PBE+D3(BJ) run on MoSSe in Cm, nanosheet, 2 layers (remark: doubtful) finished: electron affinity (EA) = 4.12 eV
rVV10 run on ordered W₀.₅Mo₀.₅O₃ in Pmn2₁, nanosheet, 1 layer (remark: doubtful) finished: electron affinity (EA) = 7.01 eV
PBEsol run on GeSb₂Se₂Te₂ in R3m, nanosheet, 1 layer (remark: doubtful) finished: electron affinity (EA) = 4.55 eV
PBEsol run on ordered Sn₀.₅Ge₀.₅O₂ (010) in Cmmm, 6.6 Å film finished: electron affinity (EA) = 6.38 eV
PBE+D3 run on 3R-InSe, nanosheet, 3 layers finished: electron affinity (EA) = 4.69 eV; vs experiment: InSe (layered, R3m): electron affinity = 4.45 eV (few layers)
PBE run on ZnP₂O₆ (001) in C2/c, 9.5 Å film finished: electron affinity (EA) = 4.83 eV
HSE06@PBE run on ZnSiN₂ (112̄0) in R3m, 9.3 Å film finished: electron affinity (EA) = 3.92 eV
PBE run on Pb₃SSe₂ (001) in Immm, 19.6 Å film finished: electron affinity (EA) = 4.18 eV
PBE run on BiSb (112̄0) in R3m, 4.5 Å film finished: electron affinity (EA) = 4.30 eV
PBEsol run on MgTa2O6 in P42/mnm, (001) surface, 13.8 Å film finished: electron affinity (EA) = 4.81 eV
PBE+D3(BJ) run on 2H ε-GaSe, nanosheet, 4 layers finished: electron affinity (EA) = 4.06 eV; vs experiment: GaSe (phase not stated): electron affinity = 3.35 eV
PBEsol run on AlBN₂ (010) in Cm, 8.2 Å film finished: electron affinity (EA) = 2.74 eV
PBE run on Sb2S3 in Pnma, sheet, 3 layers finished: electron affinity (EA) = 4.35 eV
PBE+D3 run on AgInI₄ in P2/m, nanosheet, 1 layer finished: electron affinity (EA) = 4.87 eV
PBE+D3(BJ) run on MoSTe in Cm, nanosheet, 3 layers (remark: doubtful) finished: electron affinity (EA) = 3.98 eV
PW91 run on rutile TiO₂ (110), 13.0 Å film finished: electron affinity (EA) = 5.27 eV; vs experiment: TiO2 (rutile, P42/mnm): electron affinity = 4 eV
HSE06 run on ordered In₀.₅Ga₀.₅Se in P3m1, nanosheet, 1 layer (remark: doubtful) finished: electron affinity (EA) = 4.05 eV
HSE06 run on ordered AlP₀.₇₅As₀.₂₅ (010) in Cm, 5.9 Å film finished: electron affinity (EA) = 5.01 eV
rev-vdW-DF2 run on PbGeO2 in Pc, sheet, 2 layers finished: electron affinity (EA) = 2.73 eV
PBE+D3(BJ) run on alpha-quartz GeO₂ (0001), 5.7 Å film finished: electron affinity (EA) = 6.20 eV
PBEsol run on 4H-C (0001), 4.1 Å film, hydrogen-capped finished: electron affinity (EA) = 1.08 eV
HSE06 run on SrCeO₃ (112̄0) in P3m1, 7.7 Å film finished: electron affinity (EA) = 1.60 eV
PBEsol run on CdMnTe₂ (112̄0) in P3̄m1, 4.1 Å film finished: electron affinity (EA) = 4.65 eV
r²SCAN+rVV10 run on TiSSe in R3m, nanosheet, 2 layers (remark: doubtful) finished: electron affinity (EA) = 5.83 eV
PBE+D3(BJ) run on ordered WS₁.₅Se₀.₅ in Cm, nanosheet, 2 layers (remark: doubtful) finished: electron affinity (EA) = 4.34 eV
r2SCAN run on thortveitite-type Mg₂As₂O₇ (110) in C2/m, 15.5 Å film finished: electron affinity (EA) = 4.30 eV
r²SCAN+rVV10 run on GeBiSbSe4 in R3m, sheet, 1 layer (remark: doubtful) finished: electron affinity (EA) = 4.73 eV
PBE run on CoNiF4 in Cmmm, (010) surface, 10.0 Å film finished: electron affinity (EA) = 5.93 eV
LDA run on SnSi₅ (010) in Imm2, 11.9 Å film, hydrogen-capped finished: electron affinity (EA) = 3.80 eV
PBE+D3 run on Mg₂SnO₄ (100) in Pbam, 5.2 Å film finished: electron affinity (EA) = 4.60 eV
PBEsol run on Cd₂HgSTe₂ (010) in Imm2, 8.9 Å film finished: electron affinity (EA) = 4.24 eV
PW91 run on In2O3 in C2/m, (100) surface, 17.4 Å film finished: electron affinity (EA) = 5.63 eV; vs experiment: In2O3 (Ia-3): electron affinity = 4.5 eV